We ran HSE06@PBE on an atomically thin sheet of Hf2Zr2Se3S5 and found that its E_vac − E_CBM is 4.79 eV.
When Al4P2AsSb (11-20) [R3m] (10.1 Å thick layer) is calculated with DFT-LDA, the E_vac − E_CBM is 4.73 eV.
When In2AlAs2Sb (100) [Imm2] (8.5 Å thick layer) is calculated with WC, the E_vac − E_CBM is 3.79 eV.
Measurements on LiNbO3 (R3c) find an electron affinity of 1.5 eV. We ran HSE06@PBE on ferroelectric lithium niobate (11-20) (7.7 Å thick layer) and found that its E_vac − E_CBM is 3.75 eV.
As measured, SnSe2 (P-3m1) has an electron affinity of 5.18 eV (n-type). When an atomically thin sheet of 1T-tin diselenide [P-3m1] (layer count 2) is calculated with DFT-LDA, the E_vac − E_CBM is 5.63 eV.
When an atomically thin sheet of ordered Cd0.5Zn0.5Cl2 [C2/m] (layer count 2) is calculated with DFT-LDA, the E_vac − E_CBM is 4.37 eV.
We ran GGA-PBEsol on TaVO5 (010) [P2_1/m] (3.7 Å thick layer) and found that its E_vac − E_CBM is 5.00 eV.
We ran GGA-PBE on ordered Sc0.5Al0.5N (10-10) [R-3m] (3.5 Å thick layer) and found that its E_vac − E_CBM is 2.42 eV.
Experiment gives CdSe (P63mc) an electron affinity of 4.87 eV (photoemission ionisation energy minus band gap). When wurtzite cadmium selenide (10-10) [P6_3mc] (7.4 Å thick layer) is calculated with GGA-PBEsol, the E_vac − E_CBM is 4.38 eV.
When titanium orthosilicate (100) [Cmmm] (15.7 Å thick layer) is calculated with DFT-LDA, the E_vac − E_CBM is 6.99 eV.
In experiments on SiO2 (amorphous), the electron affinity is 0.9 eV (298 K). We ran HSE06@PBE on α-quartz silica (0001) [P3_221] (7.4 Å thick layer) and found that its E_vac − E_CBM is 4.42 eV.
We ran DFT-LDA on a sheet of Janus SnSSe [P3m1] (3 layers) (remark: doubtful) and found that its E_vac − E_CBM is 5.80 eV.